Simulation summary

[r2SCAN+rVV10] CdNaCsS2 [I-4m2, no. 119]: theoretical direct band gap = 2.21 eV
[r²SCAN] CsNbMoO6 [P3]: valence-band hole effective mass within the ab plane = 4.0 m₀, hole effective mass along the c axis = 4.1 m₀
[r2SCAN+U] NpTl3Cl6 [P21/c, no. 14]: unsigned on-site spin magnetic moment (Np, w/ SOC) = 3.57 μ_B, total spin moment M_spin with spin–orbit coupling (SOC) = 3.88 μB per formula unit
[r²SCAN] Ta3PrO9 [P21/m, no. 11]: volume per atom = 13.0 A^3/atom; vs experiment: volume = 12.88 Å³/atom (diffraction)
[r2SCAN+rVV10] KBaAuS2 [P2/c]: n-type DOS effective mass = 0.67 m₀, effective density of states for electrons at T = 300 K = 1.4e+19 cm⁻³, energy offset of the second conduction band from the first = 0.47 eV, hole effective mass = 1.4 m₀, DOS effective mass m*_DOS (holes) = 2.7 m₀, effective DOS Nv (T = 300 K) = 1.1e+20 cm⁻³
[r²SCAN] RuNi2Ta [P4/mmm, no. 123]: ħω_p = 3.96 eV, square root of the mean-square Fermi velocity = 3.42 ×10⁵ m/s, ρλ = 13.4 ×10⁻¹⁶ Ω m², plasma frequency along the direction where it is lowest = 3.54 eV, largest principal plasma frequency = 4.69 eV, product of bulk resistivity and mean free path (ρ0λ) along the optimal axis = 8.71 ×10⁻¹⁶ Ω m²
[r²SCAN] calcium hexafluoroarsenate (Ca(AsF6)2) [I-42d, no. 122]: Bader volume averaged over Ca sites = 11.5 Å^3, Bader volume averaged over As sites = 5.0 Å^3, Bader volume averaged over F sites = 15.1 Å^3
[r2SCAN+rVV10 shifted to the HSE06 gap] germanium monoxide (GeO) [I4/m, no. 87]: refractive index perpendicular to the c axis at 589 nm = 2.38, RI at 589 nm (along c) = 2.60; vs experiment: GeO (amorphous): refractive index = 1.78
[HSE06] FeNa4SbO6 [C2, no. 5]: theoretical direct band gap = 3.79 eV, theoretical band gap with SOC = 3.72 eV
[r2SCAN+U] VAl4MgO8 [R3m, no. 160]: n-type DOS effective mass = 0.40 m₀, effective density of states for electrons at T = 300 K = 6.4e+18 cm⁻³, energy offset of the next same-spin conduction band = 2.06 eV, hole effective mass = 32 m₀, DOS effective mass m*_DOS (holes) = 32 m₀, effective DOS Nv (T = 300 K) = 4.6e+21 cm⁻³
[r²SCAN] Zr2PdPtSn2 [Pm], 119Sn Mössbauer spectrum: site-averaged isomer shift δIS (CaSnO3 or SnO2 reference) = 1.52 mm/s
[r²SCAN] potassium hexafluororuthenate(V) (KRuF6) [R-3m, no. 166]: shortest Ru–F bond length = 1.87 Å, shortest K–F bond length = 2.84 Å
[r²SCAN] AuAgSe2 [C2/m, no. 12]: absorption cross section per particle volume (C_abs/V) for a small sphere immersed in water, 400 to 700 nm = 17 μm²/μm³, absorption cross section per particle volume (C_abs/V) for a small sphere immersed in water, 700 to 1350 nm = 2.7 μm²/μm³
[r²SCAN] SnInPd2Ba [P4/nmm, no. 129]: orbital-resolved DOS at EF for Ba 5d (eV⁻¹ per Ba atom) = 0.44, orbital-resolved DOS at EF for Pd 4d (eV⁻¹ per Pd atom) = 0.20, orbital-resolved DOS at EF for In 5s (eV⁻¹ per In atom) = 0.076, orbital-resolved DOS at EF for In 5p (eV⁻¹ per In atom) = 0.55, orbital-resolved DOS at EF for Sn 5s (eV⁻¹ per Sn atom) = 0.063, orbital-resolved DOS at EF for Sn 5p (eV⁻¹ per Sn atom) = 0.53
[r²SCAN] Fe2Na3Se4 [Pnma, no. 62]: enthalpy of formation = -0.93 eV atom⁻¹
[HSE06] PbLiBrCl2 [Cmcm, no. 63]: theoretical direct band gap = 4.65 eV, theoretical band gap with SOC = 3.98 eV, theoretical smallest direct gap including spin–orbit coupling (SOC) = 4.04 eV
[r²SCAN] TiAgLaO4 [P4/nmm, no. 129]: electric field gradient Vzz at Ti = 2.95 ×10²¹ V/m², ηQ(Ti) = 0.00, size of the Ti NMR quadrupolar coupling CQ = 17.6 MHz, frequency of the uppermost Ti NQR line = 3.78 MHz
[r²SCAN] ZrYP2 [R-3m, no. 166]: ε2^inter(0.5 eV) = 10, ε2^inter(0.75 eV) = 6.7, ε2^inter(1 eV) = 6.6, ε2^inter(1.25 eV) = 5.4, ε2^inter(1.5 eV) = 5.6, ε2^inter(2 eV) = 7.2
[r2SCAN shifted to the HSE06 gap] SnRhLiO4 [Imma, no. 74]: refractive index n (λ → ∞) = 2.07, high-frequency dielectric constant ε∞ = 4.28, refractive index n (λ = 589 nm) = 2.13, optical anisotropy Δn in the long-wavelength limit = 0.082, double refraction for 589 nm light = 0.100, νd = 24
[r²SCAN] Ba2ScRhO6 [Fm-3m]: net spin moment = 0.20 Bohr magnetons per atom
[r2SCAN+rVV10] BiCsSiS4 [P21/c, no. 14]: bulk modulus = 21 GPa
[r²SCAN] NiInTaSe3 [P21/m]: ħω_p = 0.70 eV, square root of the mean-square Fermi velocity = 2.14 ×10⁵ m/s, ρλ = 236 ×10⁻¹⁶ Ω m², plasma frequency along the direction where it is lowest = 0.36 eV, largest principal plasma frequency = 1.06 eV, product of bulk resistivity and mean free path (ρ0λ) along the optimal axis = 108 ×10⁻¹⁶ Ω m²
[r2SCAN+U] CaPuO8Se2 [P-1, no. 2]: theoretical energy band gap = 1.52 eV
[r²SCAN] Al4FeLa2Ge2 [I4/mmm, no. 139]: volume per atom = 20.5 A^3/atom
[r²SCAN] Sr3Ca2(PO4)3F [P1]: me* at 8° from b = 0.53 m₀, electron effective mass perpendicular to that direction = 0.52 m₀
[HSE06] TaCaSr2O6 [C2/m, no. 12]: theoretical energy band gap = 0.10 eV
[r²SCAN] RuNiZrSc [Pmmm, no. 47]: ε2^inter(3 eV) = 17, ε2^inter(5 eV) = 11
[r2SCAN+rVV10] AlLiRb2Sb2 [Ibam, no. 72]: energy separation between the two highest valence bands = 0.02 eV
[r2SCAN+rVV10] SiH4Te [Amm2]: energy above hull (E_hull) = 31 meV/atom, cohesive energy Ec = 2.78 eV atom⁻¹, D_calc = 2.41 g/cm³, heat of formation with spin-orbit effects included = 0.004 eV atom⁻¹
[HSE06] Sr5As2P6 [C2/m, no. 12]: theoretical direct band gap = 1.84 eV, theoretical band gap with SOC = 1.70 eV
[r2SCAN+rVV10 shifted to the HSE06 gap] BiAg4F7 [C2/m, no. 12]: theoretical absorption onset energy minus bandgap = 0.65 eV, photon energy at which the direct absorption coefficient reaches 10 μm⁻¹ = 4.00 eV, α_dir(589 nm) = 0.00 per μm, maximum theoretical PV efficiency for a 0.5-micrometer-thick absorber (direct absorption only) = 2.1 %
[HSE06] CdBiKBr6 [P-31c, no. 163]: theoretical energy band gap = 4.39 eV